Zr2Ag intermetallic (I4/mmm) by r²SCAN → electrical resistivity at 300 K 26.6 μΩ·cm
La4O5Te (P-3m1) by r²SCAN, on the structure from HSE06 → r2SCAN electronic dielectric constant ε_∞ 5.38
LiSbP2Se6 (P-31c) by G0W0 with spin-orbit coupling → calculated E_gap 2.15 eV
Ti2NiBe3 intermetallic (R-3m) by r²SCAN → magnetization M 0.34 μB/atom
copper gold tantalum selenide Cu5AuTa2Se8 (P-42m) by r²SCAN+rVV10 → V/N 22.9 Å³ per atom
LiSr2GeN2 (P21/m) by r²SCAN+rVV10 → current spin polarisation (positive for majority spin) 0.0 %, electron group velocity at the Fermi surface 7.75 10⁵ m/s, minimum directional plasma frequency 0.44 eV, resistivity × mean free path (ρλ) 54.1 10⁻¹⁶ Ω m², resistivity–mean free path product along the most favorable axis 18.6 10⁻¹⁶ Ω m², maximum directional plasma frequency ω_p,max 4.52 eV
Th2ZrH6 (P-62m) by r²SCAN → density 9.23 g/cm3, energy relative to competing phases 190 meV/atom, crystal binding energy relative to isolated atoms 3.90 eV per atom, electronic density of states at the Fermi level N(E_F) 0.36 per eV per atom
zircon (ZrSiO4) by HSE06 → calculated E_gap 6.49 eV; vs measured: band gap 7.1 eV (estimate from synchrotron-excited luminescence spectra)
Bi2SeCl (R-3m) by r²SCAN+rVV10 → density 6.97 g/cm3, energy relative to competing phases 40 meV/atom, crystal binding energy relative to isolated atoms 2.85 eV per atom, electronic density of states at the Fermi level N(E_F) 0.11 per eV per atom
NaTaS3 (Pnma) by r²SCAN → V/N 20.1 Å³ per atom
Y(CO3)(OH) (P212121) by r²SCAN → magnetization M 0.00 μB/atom
strontium nickel copper arsenide SrNiCuAs2 (I-4m2) by r²SCAN → V/N 18.4 Å³ per atom
Ba2Zn3Bi4 intermetallic (P4mm) by r²SCAN+rVV10 → solar absorptance of a flat surface 47 %, −ε′/ε″ (1064 nm) 0.00, 1064 nm reflectivity 54 %, daylight transmittance at a film thickness of 10 nm 22 %, ΔR between polarizations at 1064 nm 17 points
Li3PS4 (I-43m) by HSE06 → calculated E_gap 2.98 eV
TaSeS (R3m) by r²SCAN with spin-orbit coupling → mean spin-splitting energy ⟨ΔE⟩ at E_F (r²SCAN) 205 meV
Ba2ZnO2Te (P4/mmm) by r²SCAN → electron density-of-states effective mass 0.26 m_0, m*_e along the lightest axis 0.18 m_0, maximum directional electron effective mass 0.32 m_0, splitting between the lowest and next conduction bands at the conduction band minimum 2.41 eV, density of states effective mass of holes m_dh 2.82 m_0, m_h* along the lightest direction 0.50 m_0
Zr3Ga5 intermetallic (Cmcm) by r²SCAN → current spin polarisation (positive for majority spin) 0.0 %, minimum directional plasma frequency 2.73 eV, maximum directional plasma frequency ω_p,max 3.50 eV, resistivity × mean free path (ρλ) 23.8 10⁻¹⁶ Ω m², resistivity–mean free path product along the most favorable axis 20.5 10⁻¹⁶ Ω m², resistivity–mean free path product along the least favorable axis 26.7 10⁻¹⁶ Ω m²
barium strontium titanium oxide BaSrTi2O6 (Pmm2) by DD-r²SCANH with spin-orbit coupling → DD-r²SCANH direct–fundamental gap difference E_g,dir − E_g 0.14 eV
KYbIn5 intermetallic (P4/mmm) by r²SCAN → ΔH_f -0.25 eV per atom
potassium hydride KH (Pm-3m) by HSE06+D3 → calculated lowest direct bandgap 4.65 eV, density 1.89 g/cm3, energy relative to competing phases 40 meV/atom; vs measured: KH (B1, Fm-3m): density 1.47 g/cm³
Mg2ZnTeO6 (P1) by PBE0 → calculated E_gap 5.24 eV
ZrHg7 intermetallic (Fm-3m) by r²SCAN → density 13.37 g/cm3, crystal binding energy relative to isolated atoms 1.11 eV per atom, electronic density of states at the Fermi level N(E_F) 0.45 per eV per atom
rock-salt ScS (Fm-3m) by r²SCAN → V/N 17.7 Å³ per atom; vs measured: volume 17.23 Å³/atom (diffraction)
thallium barium sulfide Tl4BaS3 (I4/mcm) by HSE06 → calculated lowest direct bandgap 1.19 eV